Relaxed structures from a DFT study of InGaZnO4 (R3m) with Sb on 6.25% of the Ga sites (7.7×10²⁰ cm⁻³); crystal with Ga and Zn in separate layers, periodic array of neutral dopants, at the undoped r2SCAN lattice

They can include metastable forms, forms that only their symmetry keeps from distorting, and reference structures, such as a clean host or a free molecule. Many lattices were held, and may come from another functional.

A doped cell (15 Ga, 16 In, 64 O, 1 Sb and 16 Zn atoms), relaxed in r2SCAN on the undoped crystal's lattice:
112
Lattice="-6.6213 3.8228 8.5883 6.6213 3.8228 8.5883 0 7.6456 -8.5883" pbc="T T T"
O -0.068 7.613 -6.085
O -0.025 3.862 -4.109
O 1.609 6.692 -4.109
O 0.012 9.534 -4.116
O -3.234 9.565 -4.097
O 3.326 9.552 -4.125
O -1.651 6.688 -4.028
In 0.01 7.65 -2.974
O -1.649 8.598 -1.967
O 1.677 8.6 -1.979
O 0.006 5.731 -1.946
Zn -1.615 2.883 -0.011
Zn 0.015 5.725 0.019
Zn -3.297 5.759 -0.003
Zn -1.67 8.578 -0.003
Zn 1.662 8.558 -0.011
Zn -0.04 11.41 0.02
O 4.934 10.531 0.416
O -3.348 7.667 0.546
O 1.665 10.445 0.532
O -1.743 10.477 0.507
O 0.021 1.894 0.574
O -1.652 4.787 0.56
O 1.668 4.771 0.571
O -0.006 7.638 0.56
O 3.337 7.636 0.574
O -5.022 10.518 0.56
Ga 0.012 1.937 2.533
O -1.64 2.894 2.511
O 1.682 2.857 2.513
Ga -1.645 4.798 2.543
Ga 1.672 4.769 2.534
O 0.014 5.726 2.505
O 3.333 5.716 2.513
O -3.284 5.773 2.499
Ga -0.012 7.627 2.543
Ga 3.294 7.623 2.533
Ga -3.322 7.652 2.535
O -4.97 8.604 2.519
O -1.675 8.558 2.499
O 1.639 8.575 2.511
O 4.96 8.677 2.504
Ga -1.801 10.446 2.513
Ga -5.005 10.5 2.528
Ga 1.477 10.484 2.524
Sb 4.709 10.661 2.498
O -0.22 11.321 2.495
O -3.385 11.465 2.512
O 2.028 12.209 2.52
O 0.053 13.349 4.44
O -1.65 4.795 4.496
O 1.649 4.782 4.481
O 4.978 4.768 4.463
O -4.953 4.868 4.494
O -0.011 7.632 4.496
O 3.337 7.647 4.472
O -3.324 7.653 4.5
O 1.687 10.442 4.491
O -1.726 10.457 4.494
In 1.666 2.861 5.528
In 3.322 5.728 5.528
In -0.006 11.443 5.477
In -3.32 11.456 5.532
In -1.641 2.876 5.571
In 0.005 5.731 5.586
In -3.306 5.752 5.589
In -4.973 8.605 5.566
In -1.669 8.588 5.589
In 1.655 8.584 5.571
In 4.967 8.591 5.614
In 3.282 11.485 5.611
O -3.329 3.826 6.596
O 0.015 3.802 6.619
O 3.318 3.819 6.565
O -4.982 6.708 6.634
O 1.681 6.688 6.619
O 4.978 6.672 6.609
O -3.335 9.562 6.634
O -0.012 9.571 6.596
O 3.316 9.553 6.622
O -1.643 12.417 6.554
O 1.63 12.439 6.588
O -1.644 6.683 6.655
Zn 3.188 3.893 8.502
Zn -1.672 12.409 8.496
Zn -3.359 3.818 8.557
Zn -4.938 6.687 8.595
Zn 1.686 6.754 8.608
Zn -3.294 9.534 8.595
Zn -0.02 9.601 8.557
Zn 1.632 12.438 8.553
Zn -1.583 6.648 8.653
O -3.292 5.72 9.138
O 0.09 5.682 9.135
O 3.374 5.76 9.121
O -1.633 8.592 9.138
O 1.642 8.696 9.095
O -0.033 11.514 9.149
Ga 0.273 5.577 11.089
Ga -3.248 5.737 11.104
Ga 3.246 5.903 11.112
O -1.569 6.64 11.062
O 1.673 6.954 11.084
Ga -1.626 8.546 11.104
Ga 1.64 8.761 11.102
O -0.035 9.623 11.1
Ga -0.009 11.508 11.116
In -1.627 6.674 14.077
In 1.674 6.708 14.065
In 0.006 9.571 14.121
O 0.013 7.639 15.143
Zn 0.005 7.667 17.085
